We ran DFT-PBEsol on Cd5 Hg1 S6 in P31m and found that its average volume per atom is 24.8 Å3/atom.

When Au3 Bi2 H3 La3 Sb1 in R3 is calculated with vdW-DF2, the average volume per atom is 24.6 Å3/atom.

We ran HSE06+D3(BJ) on Pt2 Se5 Te1 Ti1 in Cm and found that its average volume per atom is 21.6 Å3/atom.

We ran PET-OMat-S (machine-learned potential) on Cr1 V5 in P4/mmm and found that its average volume per atom is 13.1 Å3/atom.

When Co1 Ni1 Ta4 in I422 (+0.5% [001] uniaxial strain) is calculated with DFT-PBEsol, the average volume per atom is 15.2 Å3/atom.

When SrCaHgGe in I-4m2 is calculated with MACE-MPA-0 (machine-learned potential), the average volume per atom is 28.1 Å3/atom.

When F in P2_1/c is calculated with r2SCAN+D3(BJ) (remark: doubtful: it relaxed to a cell whose proportions differ from the given one's by over 8%), the average volume per atom is 13.2 Å3/atom.

When O3 Y2 in Pbcn is calculated with DFT-PBEsol, the average volume per atom is 13.8 Å3/atom. As measured, O3 Y2 (Ia-3) has a volume of 14.89 Å³/atom (diffraction).

When Si1 Ta1 in Cmcm is calculated with HISS, the average volume per atom is 14.9 Å3/atom.

When Mg1 N1 O1 Y1 in P4/mmm is calculated with SCAN, the average volume per atom is 12.6 Å3/atom.

When ordered La3CuSi0.5Ge0.5Se7 in P3 is calculated with DFT-r2SCAN, the average volume per atom is 25.8 Å3/atom.

When Ca2 La1 Sc1 in P4mm is calculated with DFT-HSE06, the average volume per atom is 37.5 Å3/atom.

We ran SevenNet-l3i5 (machine-learned potential) on ordered PbSnS1.5Se0.5 in Cm and found that its average volume per atom is 26.7 Å3/atom.

When LaInSi2 in P-3m1 (-3% biaxial strain in the (11-20) plane) is calculated with DFT-r2SCAN, the average volume per atom is 23.0 Å3/atom.

When In2 S2 Se1 Te1 Zn1 in P1 is calculated with DFT-PBEsol, the average volume per atom is 26.6 Å3/atom.

When NiAs-type AlAs in P6_3/mmc (+2% [0001] uniaxial strain) is calculated with PET-OMat-S (machine-learned potential), the average volume per atom is 18.9 Å3/atom. In experiments on unstrained AlAs (F-43m), the volume is 22.67 Å³/atom (diffraction).